Computed values

Within HSE06, AgSrTeBr (space group R-3m) is found to have a theoretical Eg (direct) of 2.50 eV, a theoretical band gap with SOC of 2.27 eV and a theoretical minimum direct band gap with spin-orbit coupling of 2.27 eV.

Within HSE06, Sc2ZrF11 (space group Ibam) is found to have a theoretical Eg (direct) of 2.78 eV.

Within HSE06, ScCuRa2O4 (space group P4/mmm) is found to have a theoretical Eg (direct) of 3.76 eV, a theoretical band gap with SOC of 3.53 eV and a theoretical minimum direct band gap with spin-orbit coupling of 3.75 eV.

Within HSE06, Gd5As2O10Cl (space group C2/m) is found to have a theoretical Eg (direct) of 4.48 eV.

Within HSE06, CsCl3 (space group R-3m) is found to have a theoretical Eg (direct) of 3.95 eV and a theoretical band gap with SOC of 3.81 eV.

Within HSE06, Ga2CaAs2O7 (space group R32) is found to have a theoretical Eg (direct) of 5.46 eV and a theoretical band gap with SOC of 5.30 eV.

V4O7F5 (space group P1) was studied in HSE06, where its theoretical Eg (direct) equals 2.18 eV.

Within HSE06, ReCaO4I (space group C2/m) is found to have a theoretical Eg (direct) of 2.78 eV, a theoretical band gap with SOC of 2.52 eV and a theoretical minimum direct band gap with spin-orbit coupling of 2.57 eV.

PaLiCs2Se4 (space group P2/m) was studied in HSE06, where its theoretical Eg (direct) equals 2.24 eV, its theoretical band gap with SOC equals 2.05 eV and its theoretical minimum direct band gap with spin-orbit coupling equals 2.05 eV.

PdRb5O2I (space group P4/mmm) was studied in HSE06, where its theoretical Eg (direct) equals 1.53 eV, its theoretical band gap with SOC equals 1.36 eV and its theoretical minimum direct band gap with spin-orbit coupling equals 1.49 eV.

Within HSE06, HgInVCl6 (space group C2) is found to have a theoretical Eg (direct) of 1.38 eV and a theoretical band gap with SOC of 1.35 eV.

Within HSE06, MnLiK2H6 (space group P-3m1) is found to have a theoretical Eg (direct) of 2.87 eV.

C16H30Al2N2O2 (space group P-1) was studied in HSE06, where its theoretical Eg (direct) equals 3.66 eV and its theoretical band gap with SOC equals 3.61 eV.

Within r²SCAN, Ba5Pt2O11 (space group C2/c) is found to have a theoretical Eg (direct) of 0.13 eV and a theoretical band gap with SOC of 0.07 eV.

SnTl2IBrCl2 (space group I4mm) was studied in HSE06, where its theoretical Eg (direct) equals 1.84 eV, its theoretical band gap with SOC equals 1.61 eV and its theoretical minimum direct band gap with spin-orbit coupling equals 1.61 eV.

tetragonal BiOI (space group P4/nmm) was studied in HSE06, where its theoretical Eg (direct) equals 2.63 eV, its theoretical band gap with SOC equals 1.89 eV and its theoretical minimum direct band gap with spin-orbit coupling equals 1.96 eV. As measured, it has a smallest direct gap of 1.94 eV (298 K, optical absorption) and a band gap of 1.77 eV.

CsAgSnF6 (space group P312) was studied in HSE06, where its theoretical Eg (direct) equals 4.64 eV, its theoretical band gap with SOC equals 4.52 eV and its theoretical minimum direct band gap with spin-orbit coupling equals 4.52 eV.

LaBa2F7 (space group P2_1/c) was studied in HSE06, where its theoretical Eg (direct) equals 8.79 eV and its theoretical band gap with SOC equals 8.71 eV.

Within HSE06, InGeF3 (space group Cm) is found to have a theoretical Eg (direct) of 3.17 eV and a theoretical band gap with SOC of 3.15 eV.

TmCoO3 (space group Pnma) was studied in HSE06 (remark: 4f levels left out), where its theoretical Eg (direct) equals 3.28 eV.

Within HSE06, Ni2RaF6 (space group P-31m) is found to have a theoretical Eg (direct) of 6.39 eV and a theoretical band gap with SOC of 6.20 eV.

Within HSE06, C8H17BrN2 (space group P2_1) is found to have a theoretical Eg (direct) of 6.14 eV and a theoretical band gap with SOC of 6.05 eV.

Within GW (G₀W₀@r²SCAN), Zn3MgO4 (space group Pmn2_1) is found to have a theoretical Eg (direct) of 3.83 eV, a Z factor at the valence band edge of 0.76, a quasiparticle renormalization factor Z at the CBM of 0.83, a theoretical band gap with SOC of 3.82 eV and a theoretical minimum direct band gap with spin-orbit coupling of 3.82 eV. When Mg0.25Zn0.75O (alloy, wurtzite, P63mc) is measured, the band gap is 3.8 eV (film, 300 K, optical absorption). When Zn3MgO4 (alloy, P63mc) is measured, the band gap is 3.83 eV (film, optical absorption).

Within HSE06, Rb2H4TeO6 (space group C2/c) is found to have a theoretical Eg (direct) of 4.78 eV, a theoretical band gap with SOC of 4.78 eV and a theoretical minimum direct band gap with spin-orbit coupling of 4.78 eV.